Within EV93, a neutral W-on-Te antisite defect (WTe) in a sheet of STeW (48-site supercell) (remark: doubtful) is found to have an IP of 4.60 eV.
In experiments on ScNbO4 (P2/c), the band gap is 4.8 eV (monoclinic wolframite-type, powder, UV-vis diffuse reflectance). Within HSE06, wolframite-type scandium niobate (P2/c) is found to have a theoretical widest DOS gap near the Fermi level E_F of 5.146 eV and a theoretical occupied-unoccupied gap of 5.146 eV.